First-principles data

Task: estimate the MACE-MPA-0 (machine-learned potential) result for InAlN2 (space group P3m1) (+1.5% uniaxial strain along [0001]).
Answer: V/N 13.3 Å³ per atom

Task: estimate the PBE+D3(BJ) result for tetragonal BiOCl ([001] axis strained uniaxially by -1%).
Answer: minimum optical phonon frequency ω<sub>min</sub> at the Γ point (imaginary modes negative) 70.22 1/cm, average high-frequency dielectric constant 6.210, orientationally averaged refractive index in the long-wavelength limit 2.492 and double refraction (n<sub>e</sub> − n<sub>o</sub>) -0.259
As measured, unstrained BiOCl (bismoclite, P4/nmm) has a size of the birefringence of 0.03 (at 589 nm). As measured, unstrained BiOCl (tetragonal, E0_1 type, P4/nmm) has a refractive index of 2.15 (at 589 nm).

Q: What does PBE+D3(BJ) give for In<sub>3</sub>GaTeSe<sub>3</sub> (space group P3m1)?
A: The V/N is 29.3 Å³ per atom.

Task: estimate the revTPSS result for NiAs-type CoS.
Answer: V/N 12.1 Å³ per atom
When CoS (P63/mmc) is measured, the volume is 12.66 Å³/atom (diffraction).

Task: estimate the HSE06@PBE result for a sheet of Mo3S4Se2 (+1% biaxial strain in its plane) (remark: doubtful).
Answer: conduction band minimum below the vacuum level 3.91 eV

Task: estimate the PBEsol result for Sc<sub>2</sub>InGa<sub>3</sub>N<sub>6</sub> (space group Pm).
Answer: a-axis lattice constant 5.365 angstrom, cell parameter along the b axis 3.113 angstrom, c-axis lattice parameter 7.591 angstrom, mass density 6.522 g cm⁻³, mean distance to the closest neighbouring atom 2.136 angstrom and lattice angle β of the conventional cell 90.06 °

Q: What does LDA give for cubic WO<sub>3</sub> ([001] axis strained uniaxially by -1.6%)?
A: The computed VBM–CBM gap is 0.53 eV.
Experimentally, unstrained WO3 (γ, monoclinic I) has a band gap of 2.6 eV (298 K).

Q: What does LDA give for YSc<sub>2</sub>Al<sub>3</sub>N<sub>6</sub> (space group C2/m) ((001) biaxial strain, ε<sub>∥</sub> = +2%, ε<sub>⊥</sub> = 0)?
A: The directionally averaged hole effective mass (harmonic mean) is 0.464 m_0.

Q: What does PBE+U give for Na3PdNiO4 (space group Cmcm)?
A: The magnetic moment per atom is 0.11 μB per atom.

Task: estimate the PBEsol result for Ba<sub>2</sub>SnTiO<sub>6</sub> (space group Amm2).
Answer: V/N 13.6 Å³ per atom

Task: estimate the PET-OMat-S (machine-learned potential) result for In4BSb5 (space group R3m).
Answer: minimum optical phonon frequency ω<sub>min</sub> at the Γ point (imaginary modes negative) 24.45 1/cm

Q: What does PBE give for PtCoGeSi (space group Pmc21)?
A: The a-axis lattice constant is 3.476 angstrom, the cell parameter along the b axis is 6.131 angstrom, the c-axis lattice parameter is 5.373 angstrom, the mass density is 10.29 g cm⁻³, the mean distance to the closest neighbouring atom is 2.334 angstrom and the minimum distance from Ge to its nearest neighbors is 2.354 angstrom.

Task: estimate the vdW-DF result for Sn<sub>2</sub>Si<sub>3</sub>CGe<sub>4</sub> (space group R3m) (pressurized to 4 GPa).
Answer: mean density of states in a window of roughly ±0.2 eV centred on E<sub>F</sub> 0.108 states/eV per atom

Q: What does revTPSS give for FePt (space group R-3m)?
A: The mean density of states in a window of roughly ±0.2 eV centred on E<sub>F</sub> is 0.765 states/eV per atom, the average electron speed at the Fermi level is 4.519 10⁵ m/s, the spin polarization near the Fermi level is -52.09 % and the maximum site-projected spin moment is 2.894 μ_B.
As measured, FePt (P4/mmm) has an ordered moment of 2.8 μB (for Fe).

Task: estimate the SevenNet-l3i5 (machine-learned potential) result for GaAlP<sub>2</sub> (space group Pmc2<sub>1</sub>).
Answer: V/N 20.9 Å³ per atom

Task: estimate the GFN1-xTB (tight binding) result for Ga<sub>2</sub>PAs (space group Pm).
Answer: minimum optical phonon frequency ω<sub>min</sub> at the Γ point (imaginary modes negative) 50.24 1/cm